First-principles data

| formula | space group | system | experiment | functional | remark | result |
|---|---|---|---|---|---|---|
| thortveitite-type Y<sub>2</sub>Si<sub>2</sub>O<sub>7</sub> | - | substitutional Zn on the Si site (ZnSi), site fraction 1/6 | - | GGA-PBEsol | - | calculated maximum gap around the Fermi energy 4.394 eV; calculated occupied-unoccupied gap 0.054 eV |
| tetragonal InAl<sub>2</sub>NP<sub>2</sub> | I-4m2, #119 | neutral Al-on-P antisite (AlP), 30 atoms per supercell | - | DSH | - | calculated maximum gap around the Fermi energy 0.696 eV; calculated occupied-unoccupied gap 0.505 eV |
| monoclinic Ba<sub>4</sub>Bi<sub>2</sub>S | C2/m, #12 | neutral interstitial S (S<sub>i</sub>), 28 atoms per supercell | - | PBE0 | - | calculated maximum gap around the Fermi energy 1.382 eV; calculated occupied-unoccupied gap 1.382 eV |
| B3 BeTe | - | substitutional As on the Be site (AsBe), site fraction 1/27 | undoped BeTe (F-43m): band gap 2.8 eV (indirect) | r²SCAN | - | calculated maximum gap around the Fermi energy 1.067 eV; calculated occupied-unoccupied gap 0.000 eV |
| wurtzite-stannite Cu2HgGeS4 | Pmn21 | Ga substituting for Hg, 1 in 4 | undoped Cu2HgGeS4 (high-temperature orthorhombic, Pmn21): band gap 1.6 eV | HSE | - | calculated maximum gap around the Fermi energy 1.005 eV; calculated occupied-unoccupied gap 0.000 eV |
| monoclinic Ga<sub>7</sub>P<sub>2</sub>Sb<sub>5</sub> | Cm, #8 | - | - | B3LYP | - | calculated maximum gap around the Fermi energy 0.368 eV; calculated occupied-unoccupied gap 0.368 eV |
| monoclinic PdGeSe<sub>3</sub> | C2/m, #12 | substitutional Sb on the Se site (SbSe) (site 1 of 3), site fraction 1/18 | - | rVV10 | doubtful | calculated maximum gap around the Fermi energy 0.212 eV |
| h-YInO<sub>3</sub> | - | substitutional P on the O site (PO) (site 3 of 4), site fraction 1/18 | undoped YInO3 (P63cm): band gap 3.8 eV (powder, diffuse reflectance edge) | HSEsol | - | calculated maximum gap around the Fermi energy 1.149 eV; calculated occupied-unoccupied gap 1.149 eV; total spin moment m<sub>s</sub> of the cell 1 μ_B; largest local magnetic moment (spin contribution) 0.333 μ_B |
| GaAlBN3 | Cc | neutral B vacancy, 36-atom cell | - | r²SCAN+rVV10 | doubtful: the cell, or its vacuum, may be too small for this result | calculated maximum gap around the Fermi energy 1.412 eV; calculated occupied-unoccupied gap 0.446 eV |
| orthorhombic Fr<sub>2</sub>CdTe<sub>2</sub> | Ibam, #72 | substitutional S on the Te site (STe), site fraction 1/12 | - | HSE | - | calculated maximum gap around the Fermi energy 2.365 eV; calculated occupied-unoccupied gap 2.365 eV |
| triclinic CsSnGaF<sub>6</sub> | P1, #1 | neutral F-site vacancy (VF) (site 2 of 6), 27 atoms per supercell | - | HSE | - | calculated maximum gap around the Fermi energy 2.163 eV; calculated occupied-unoccupied gap 2.069 eV; total spin moment m<sub>s</sub> of the cell 1 μ_B |
| tetragonal BaO2 | I4/mmm | Sc substituting for Ba, 12.5% Sc | - | r²SCAN0 | - | calculated maximum gap around the Fermi energy 4.162 eV; calculated occupied-unoccupied gap 4.162 eV; total spin moment m<sub>s</sub> of the cell 1 μ_B; largest local magnetic moment (spin contribution) 0.747 μ_B |